Simulation summary

compound & symmetry & system & functional & remark & result & experiment \\
\hline
ordered In$_{0.25}$Ga$_{0.5}$Al$_{0.25}$Sb & Cm & - & PET-OMat-S (machine-learned potential) & - & shear modulus (Hill average) 24.15 GPa; Young's modulus (Hill average) 60.98 GPa; Poisson's ratio (Hill average) 0.263; Vickers hardness (empirical estimate) 3.646 GPa; longitudinal speed of sound in a polycrystal 3.858 km/s; transverse speed of sound in a polycrystal 2.189 km/s & - \\
ordered GaTe$_{0.25}$Se$_{0.75}$ & P3m1 & [11$\bar{2}$0] axis strained by +2.25%, remaining dimensions unchanged & rev-vdW-DF2 & doubtful: the gap is so narrow that the bands may be crossed or inverted & calculated band gap 0.08 eV & - \\
CsCl-type NiTi & - & under 9 GPa & PBE & without LO-TO splitting & top optical phonon 227 cm-1 & - \\
AgRbCsAsCl$_{6}$ & F$\bar{4}$3m & at the lattice parameters of CsRbAgSbCl$_{6}$ & TPSS & - & hole mass (harmonic mean over directions) 0.503 m_e & - \\
ZnCdSiO$_{4}$ & Imma & - & MACE-MPA-0 (machine-learned potential) & without LO-TO splitting & top optical phonon 772 cm-1 & - \\
CuSnS$_{2}$ & P4mm & under 2 GPa & PBE & - & density of states within about 0.4 eV of the Fermi level 0.369 states/eV per atom & - \\
Re2Se3Te & P3m1 & - & PBE+D3(BJ) & - & energy of formation -0.02 eV/atom & - \\
VTi$_{3}$Si$_{2}$Ge$_{2}$ & Pmmm & - & r2SCAN & - & density of states within about 0.2 eV of the Fermi level 0.583 states/eV per atom & - \\
ordered NiSi$_{0.25}$Ge$_{0.75}$ & Pm & (001) in-plane biaxial strain of -1% & PBE & - & lattice constant a 5.305 Å; lattice constant b 3.403 Å; lattice constant c 5.862 Å; density 7.545 g/cm³; mean distance to the nearest neighbour 2.332 Å; shortest distance from Ge to its first shell of neighbours 2.343 Å & - \\
CdSrAsBr & Pmm2 & - & PBEsol & - & volume 29.8 Å³/atom & - \\
Cu$_{3}$LiSi$_{2}$ & P$\bar{3}$m1 & - & PET-MAD-S 1.6 (machine-learned potential) & - & energy of formation 0.17 eV/atom & - \\
AlGa$_{5}$P$_{6}$ & P3m1 & +0.5% uniaxial deformation along [1$\bar{1}$00] & GLLB-SC & - & hole mass (harmonic mean over directions) 0.308 m_e & - \\
fluorite-type PtGa2 & Fm-3m & +1.6% biaxial strain in the (001) plane, other dimensions held & SevenNet-0 (machine-learned potential) & without LO-TO splitting & top optical phonon 128 cm-1 & - \\
CdTeMoO6 & - & sheet, +1.5% uniaxial strain in its plane, at right angles to a shortest lattice vector & PBEsol & - & electron affinity 4.84 eV & - \\
B1 AgCl & - & - & MACE-MPA-0 (machine-learned potential) & - & shear modulus (Hill average) 4.77 GPa; Young's modulus (Hill average) 13.80 GPa; elastic constant C11 47.21 GPa; elastic constant C12 40.37 GPa; elastic constant C44 5.97 GPa; Poisson's ratio (Hill average) 0.446 & shear modulus 7.1 GPa, Young's modulus 20 GPa, C11 59.65 GPa (single crystal, 300 K), C12 36.1 GPa (cubic, single crystal, 298 K), C44 6.24 GPa (NaCl type, single crystal, 300 K, adiabatic), Poisson's ratio 0.41 (cerargyrite) \\
InAu$_{4}$Sb & R3 & - & PET-OMat-S (machine-learned potential) & - & volume 20.8 Å³/atom & - \\
ordered Ge$_{0.25}$Si$_{0.75}$O$_{2}$ & Fmm2 & - & vdW-DF-cx & doubtful & hole mass (harmonic mean over directions) 1.562 m_e & - \\
theta-Al$_{2}$O$_{3}$ & - & (001) in-plane biaxial strain of -1% & HSE06@PBE & - & calculated smallest direct gap 6.949 eV & unstrained Al2O3 (α, R-3c): band gap 8.8 eV (direct) \\
SbMnO3 & I4mm & - & LDA & - & calculated band gap 0.00 eV & - \\
ordered AlP$_{0.75}$As$_{0.25}$ & Cm & [010] axis strained by -3.6%, remaining dimensions unchanged & PBE & doubtful & mean electron mass 0.32 m_e & - \\
Sn$_{2}$CoRu & P2$_{1}$ & (010) in-plane biaxial strain of +1% & PBE & - & largest spin moment on one atom 0.962 μB; energy relative to the unstrained cell 2.222 meV/atom; mean in-plane stress, positive in tension 2.120 GPa & - \\
GeS & F$\bar{4}$3m & - & rev-vdW-DF2 & - & energy relative to the Pnma structure 370.1 meV/atom & - \\
PbSi$_{4}$C$_{3}$Ge$_{2}$ & R3m & - & TPSS & - & density of states within about 0.2 eV of the Fermi level 0.166 states/eV per atom & - \\
bcc Na & - & - & r2SCAN & - & density of states within about 0.2 eV of the Fermi level 0.443 states/eV per atom; mean Fermi velocity 11.20 10⁵ m/s; shear modulus (Hill average) 2.87 GPa; Young's modulus (Hill average) 7.66 GPa; elastic constant C11 8.80 GPa; elastic constant C12 7.22 GPa & shear modulus 2.53 GPa, Young's modulus 6.8 GPa (bcc), C11 7.69 GPa (single crystal, 300 K), C12 6.47 GPa (bcc, single crystal, 299 K, adiabatic) \\
HfGeN$_{2}$ & C2/m & - & r2SCAN & - & mean electron mass 0.63 m_e & - \\
ordered Ba$_{0.5}$Sr$_{0.5}$TiO$_{3}$ & Imm2 & +2.4% uniaxial deformation along [100] & PBEsol & - & longest distance from Ti to its first shell of neighbours 2.142 Å; mean transverse strain -0.343 % & - \\
cubic K2TeCl6 & Fm-3m & - & r2SCAN+SOC & - & mean electron mass 0.60 m_e & - \\
NiCo$_{2}$Fe$_{3}$ & Cmmm & -1.5% uniaxial deformation along [100] & PET-OMat-S (machine-learned potential) & - & energy relative to the unstrained cell 1.102 meV/atom; uniaxial stress, positive in tension -2.042 GPa & - \\
Ta$_{2}$CdLi$_{2}$O$_{7}$ & I4/mmm & - & r2SCAN & - & volume 11.6 Å³/atom & - \\
WSe$_{2}$ & - & ultrathin sheet & PBE & - & ionization energy 5.09 eV & - \\
Fe7Co4Ni3 & P4/mmm & - & PBE & - & density of states within about 0.4 eV of the Fermi level 0.942 states/eV per atom; spin polarisation near the Fermi level -62.43 %; largest spin moment on one atom 2.783 μB & - \\
AuCuI2 & P3m1 & - & WC & - & calculated smallest direct gap 0.508 eV & - \\